DFT results

Within DFT-r2SCAN, PbOs2O6 (lead osmium oxide) (space group R-3m) is found to have a mean atomic volume of 13 Å³ per atom.

Within r2SCAN+rVV10, Tl3PbBr5 (space group P41) is found to have a mean atomic volume of 32 Å³ per atom. In the lab, it shows a volume of 34.10 Å³/atom (diffraction).

Mn3F8 (manganese fluoride) (space group C2/m) was studied in r2SCAN+U, where its mean atomic volume equals 13 Å³ per atom.

NaCoMn2O6 (sodium cobalt manganese oxide) (space group Cm) was studied in r2SCAN+U, where its mean atomic volume equals 12 Å³ per atom.

Within r2SCAN+rVV10, Na3VO4 (sodium vanadium oxide) (space group R3m) is found to have a mean atomic volume of 12 Å³ per atom.

Within r2SCAN+rVV10, Na1 O6 Ru1 Sr1 Ti1 (space group C2/m) is found to have a mean atomic volume of 11 Å³ per atom.

As1 K1 Mn4 Te3 (space group Amm2) was studied in r2SCAN+rVV10, where its mean atomic volume equals 30 Å³ per atom.

NaBaAs (sodium barium arsenide) (space group P4/nmm) was studied in DFT-r2SCAN, where its mean atomic volume equals 30 Å³ per atom.

Ba3Mn9Sb2As6 (space group I-4m2) was studied in r2SCAN+rVV10, where its mean atomic volume equals 23 Å³ per atom.

Within DFT-PBE, intermetallic Y5Rh3 (space group P6_3/mcm) is found to have a mean atomic volume of 24 Å³ per atom.

Within DFT-r2SCAN, TiWRu8 (space group Amm2) (no spin) is found to have a mean atomic volume of 14 Å³ per atom.

intermetallic YMnNi2Al2 (space group P6/mmm) was studied in DFT-PBE, where its mean atomic volume equals 16 Å³ per atom.

RbLi3TiS4 (rubidium lithium titanium sulfide) (space group I222) was studied in r2SCANh, where its mean atomic volume equals 22 Å³ per atom.

Ir3Si (iridium silicide) (space group P4/mmm) was studied in DFT-r2SCAN, where its mean atomic volume equals 14 Å³ per atom.

Within DFT-r2SCAN, Er3Si5 (space group P-62m) is found to have a mean atomic volume of 19 Å³ per atom.

Within DFT-r2SCAN, GdCo2Be3 (space group P6/mmm) is found to have a mean atomic volume of 12 Å³ per atom.